First-principles data

crystal & space group & functional & K$_0$ [GPa] & lab value \\
\hline
YB$_6$ & Pm$\bar{3}$m, No. 221 & r²SCANh & 182 & bulk modulus = 165.9 GPa (cubic CaB6-type, 300 K, synchrotron X-ray diffraction in diamond anvil cell) \\
NaClO3 & P213 & optB86b-vdW & 30 & bulk modulus = 25.9 GPa (single crystal, 298 K, from single-crystal elastic constants) \\
hcp Tb & - & vdW-DF-cx & 42 & bulk modulus = 39 GPa (293 K, adiabatic) \\
ceria (CeO$_2$) & - & PBEsol, Reuss's bound at 300 K, on the crystal relaxed again in that & 183 & bulk modulus = 220 GPa (powder, high-pressure synchrotron X-ray diffraction) \\
BaV2O6·H2O & P212121 & rVV10 & 36 & - \\
LuMnO$_3$ & P6$_3$cm, No. 185 & revPBE+D3 & 160 & - \\
triclinic CuWO4 & P-1 & BLYP, Reuss's bound, as under hydrostatic pressure & 16 & bulk modulus = 139 GPa (triclinic cuproscheelite, high-pressure powder x-ray diffraction) \\
Co3O4 & Fd-3m & r²SCAN+rVV10 & 236 & bulk modulus = 190 GPa \\
rock-salt NaF & - & DFT-r2SCAN & 54 & bulk modulus = 46.48 GPa (298 K, isothermal) \\
alpha-Hf & - & optB88-vdW & 113 & bulk modulus = 108 GPa (hcp) \\
spinel CdCr2Se4 & Fd-3m & PET-OMat, Reuss's bound at 300 K, on a structure that the potential relaxed and DFT didn't & 62 & bulk modulus = 81 GPa (powder, 300 K, synchrotron XRD in helium) \\
α-As2Te3 & C2/m & PBE0 & 15 & bulk modulus = 24 GPa (powder, high-pressure X-ray diffraction) \\
chalcopyrite CuInSe$_2$ & - & rev-vdW-DF2 & 57 & bulk modulus = 53.6 GPa (chalcopyrite) \\
CsCl-type FeAl & - & r²SCAN+D3, Reuss's bound, as under hydrostatic pressure & 102 & bulk modulus = 152 GPa (B2) \\
Ti$_2$CS MAX phase & - & RPBE & 168 & bulk modulus = 145 GPa (sound velocities) \\
YbAgGe & P$\bar{6}$2m, No. 189 & r²SCAN+D3 & 81 & - \\
IrAs3 & Im-3 & HSEsol & 161 & bulk modulus = 150 GPa (skutterudite) \\
Mn5Si3O12 & Ia-3d & HSEsol & 161 & bulk modulus = 151.6 GPa (garnet (blythite), isothermal, high-pressure X-ray diffraction) \\
B20 CoSi & P213 & r²SCAN+rVV10 & 251 & bulk modulus = 207 GPa \\
tetragonal zircon BiVO4 & I41/amd & BEEF-vdW, Reuss's bound, as under hydrostatic pressure & 100 & BiVO4 (C2/c): bulk modulus = 150 GPa \\
Ca2Fe2O5 & Pnma & r²SCAN+U & 138 & - \\
Au & - & MS2 & 177 & bulk modulus = 173.5 GPa (single crystal, from literature single-crystal elastic constants) \\
B1 ZrN & - & revPBE+D3 & 267 & bulk modulus = 248 GPa \\
coloradoite (HgTe) & - & r²SCAN+D3 & 42 & bulk modulus = 43 GPa (zincblende) \\